Simulation summary

mercury(II) telluride (space group F-43m), pressure: 8 GPa by PET-OMat-S (machine-learned potential) → V/N 31.6 A^3/atom [lab value: HgTe (F-43m) at ambient pressure: volume = 33.70 Å³/atom (diffraction)]